First-principles data

compound, space group, functional, result, measured
Ba4Bi2O9, P63/mmc, r2SCAN meta-GGA, magnetization M 0.00 μB/atom, -
monoclinic In2Cs2As2O, C2/m, r2SCAN+rVV10, E_form -0.95 eV/atom, -
MAX-phase GaMo2C, -, "PBEsol+DMFT at 600 K with a fixed double counting, paramagnetic", "Eg (DMFT, paramagnetic) 0.0 eV; DMFT mass enhancement 1.11; linear specific-heat coefficient γ (DMFT, per f.u.) 5.9 mJ/(mol K²); instantaneous local moment from dynamical mean-field theory 1.753 Bohr magnetons; long-lived local magnetic moment (DMFT) 0.10 Bohr magnetons", "band gap 0 eV (a metal, no gap)"
orthorhombic As2Te5, Fdd2, diffusion Monte Carlo on cohesion (with LDA's fixed nodes), diffusion Monte Carlo cohesive energy 2.37 eV/atom, -
monoclinic Ga6Sr5O14, P21/c, r2SCAN meta-GGA, G-modulus 37 GPa; elastic modulus 100 GPa, -
trigonal Ga4In2O9, P-3c1, r2SCAN meta-GGA, cell volume per atom 10.6 Å^3/atom, -
rhombohedral SiTe, R-3m, r2SCAN+rVV10, G-modulus 24 GPa; elastic modulus 59 GPa, -
triclinic CrCu6O8, P-1, r2SCAN meta-GGA, cell volume per atom 10.4 Å^3/atom, -
Co2Ge, Pnma, r2SCAN meta-GGA, G-modulus 86 GPa; elastic modulus 226 GPa, -
monoclinic AlCuTeS, Cc, r2SCAN meta-GGA, bulk modulus K 69 GPa, -
orthorhombic SnTe, Cmcm, r2SCAN+rVV10, G-modulus 19 GPa; elastic modulus 47 GPa, "SnTe (Fm-3m): shear modulus 19.7 GPa (ultrasonic pulse echo), Young's modulus 51.2 GPa (ultrasonic pulse echo)"
CrO2, Pnma, r2SCAN meta-GGA, cell volume per atom 10.3 Å^3/atom, CrO2 (P42/mnm): volume 9.50 Å³/atom (diffraction)